r²SCAN predicts that neutral V_N (site 1 of 3) in Sc2C3N6 in C2/m, No. 12 (33-atom simulation cell) has a mean radial displacement of the defect's first coordination shell (positive outward) of -0.270 Å and a maximum host-atom displacement of 0.321 Å.

B1WC gives Rb2AsP2 in Fmmm, No. 69 a calculated widest band gap in the vicinity of the Fermi level of 1.446 eV and a calculated energy gap between occupied and unoccupied states of 1.446 eV.

HSE03 predicts that the (110) surface of Ta2WCu in P4/mmm (9.2 Å film) has a calculated band gap of 0.0 eV.

r²SCAN predicts that a two-dimensional crystal of TiHf2S6 in P-31m, No. 162 (1L nanosheet) has a calculated band gap of 1.1 eV.

r²SCAN predicts that La3Si2CO9F3 in Amm2, No. 38 (remark: doubtful: the cell and its end members may not have kept one structure) has an enthalpy of mixing ΔH_mix from the P-62m end members LaCO3F and LaSiO3F of 10.32 meV/atom.

r²SCAN gives neutral V_Y (site 2 of 2) in Y3Sc4N7 in Immm, No. 71 (28-atom simulation cell) (remark: doubtful: the moment doesn't fit the electron count, so bands are partly filled on this k-mesh) a calculated widest band gap in the vicinity of the Fermi level of 0.624 eV and a calculated energy gap between occupied and unoccupied states of 0.000 eV.

HSE06+D3 gives a two-dimensional crystal of Ti2SnPtSe8 in C2/m, No. 12 (number of layers: 2) a cleavage energy E_cl of 0.3 J m-2.

HSEsol+SOC predicts that Zn2InSb2(11-20) in P-3m1, No. 164 (4.3 Å thick film) has an electronic density of states near the Fermi level (within about 0.2 eV) of 0.314 states/eV per atom.

r²SCAN predicts that Zn_Ge in CuAl2-type FeGe2 (1 of 16 replaced) has a lattice parameter a of 5.937 Å, a length of lattice vector c of 4.882 Å, an average distance from the dopant site to its 15 nearest neighbors of 2.884 Å and a relative change in volume per atom of -0.092 %.

TASK predicts that Zn2SnSiN4 in Pmn21 has a harmonic mean of the directional hole effective masses of 1.155 m₀.

HISS predicts that Sr2ZnPAs(110) in Cmc2_1, No. 36 (4.1 Å thick film) has a calculated direct band gap of 1.815 eV.

PBEsol gives FeVO4 in Imma, No. 74 a lattice parameter a of 5.865 Å, a b-axis length of 6.163 Å and a length of lattice vector c of 6.625 Å.

r²SCAN gives CoCrAs2 in Pmn21 an electronic density of states near the Fermi level (within about 0.2 eV) of 0.463 states/eV per atom, a spin polarization P close to the Fermi level of 47.26 % and a highest spin moment of any atom of 2.684 μ_B.

r²SCAN gives Cl_Br in vacancy-ordered double perovskite Cs2TeBr6 (1 of 24 replaced) a lattice parameter a of 11.05 Å, a ⟨d_NN⟩ at the dopant site of 2.562 Å and a relative change in volume per atom of -0.557 %.

PBEsol gives FeCoNi3 in Cmcm, No. 63 an electronic density of states near the Fermi level (within about 0.2 eV) of 0.938 states/eV per atom, a spin polarization P close to the Fermi level of -65.66 % and a highest spin moment of any atom of 2.713 μ_B.

r²SCAN+rVV10 gives Sb_Te (site 4 of 5) in Sc2Ge2Te5 in R3m, No. 160 (1 of 20 replaced) a lattice parameter a of 4.088 Å, a length of lattice vector c of 54.07 Å, an average distance from the dopant site to its 3 nearest neighbors of 2.782 Å and a relative change in volume per atom of -0.106 %.

PBEsol predicts that PuCl3 in P63/m has a formation energy from the elements of -2.1 eV atom⁻¹. In experiments on it, the formation enthalpy is -230 kcal/mol (hexagonal).

PBEsol predicts that F_O in ordered Ga0.5Al0.5O in R-3m, No. 166 (1 of 14 replaced) has a substitutional energy of 0.0 eV.

r²SCAN gives InNiO3 in R3c, No. 161 an average volume per atom of 10 Å³/atom.

r²SCAN gives the (11-20) surface of CdHgS2 in P3m1 (4.1 Å film) (remark: doubtful: it includes the strain energy of another functional's geometry) a surface energy per unit area of 0.3 J m-2.

HISS gives a neutral C interstitial in La2ZnSi in P21/m (32-atom cell) an electronic density of states near the Fermi level (within about 0.4 eV) of 0.650 states/eV per atom.

MS1 predicts that neutral V_Ca (site 2 of 2) in Ca2RuAgO6 in R3, No. 146 (40-atom simulation cell) has a total spin magnetic moment of the cell of 2 μ_B and a highest spin moment of any atom of 0.954 μ_B.

MS-PBEl gives Sn substituting for Al in In3AlAsSb3 in P3m1 (1 in 4) (remark: doubtful: it includes the strain energy of another functional's geometry) a substitutional energy of 0.6 eV.

OFR2 predicts that the (101) surface of LaNi4Si2 in I4/mcm (7.7 Å film) has a work function Φ of 3.5 eV.

r²SCAN gives the (110) surface of TaWGe2Si2 in P4/mmm (9.3 Å film) a mean NN distance of 2.581 Å, a z_max − z_min of the slab's atomic positions of 7.384 Å and a minimum interatomic distance of 2.434 Å.

r²SCAN predicts that Zn substituting for Ni (site 1 of 2) in Hf3Co2Ni4Si6 in C2/m (1 in 12) has a lattice parameter a of 10.40 Å, a b-axis length of 3.714 Å, a length of lattice vector c of 11.15 Å, an average distance from the dopant site to its 4 nearest neighbors of 2.348 Å and a relative change in volume per atom of 0.568 %.

WC gives a (101)-oriented film of Ta2Al (ca. 10 Å thick, outermost aluminum exchanged for gallium) an electronic density of states near the Fermi level (within about 0.2 eV) of 0.820 states/eV per atom.

LDA predicts that a two-dimensional crystal of CoAlCl6 has an ionization potential (IP) of 6.7 eV.

r²SCAN+rVV10 gives neutral Xe_i in WMo3Se6Te2 in P-6m2, No. 187 (36-site supercell, all Δμ = 0 relative to the elemental phases) a formation energy E_f of 3.0 eV.

PBEsol+SOC predicts that UCuSb2(101) in P4/nmm, No. 129 (7.8 Å thick film) has a work function Φ of 4.4 eV.

HSE06 predicts that Cu_Mg in huanzalaite (MgWO4) (1 of 4 replaced) (remark: doubtful) has a calculated widest band gap in the vicinity of the Fermi level of 3.136 eV. As measured, undoped MgWO4 (wolframite, monoclinic, P2/c) has a band gap of 4.06 eV.

LDA predicts that Sb_Te (site 1 of 2) in Zr3SSe3Te2 in P3m1, No. 156 (1 of 8 replaced) has an electronic density of states near the Fermi level (within about 0.4 eV) of 0.293 states/eV per atom.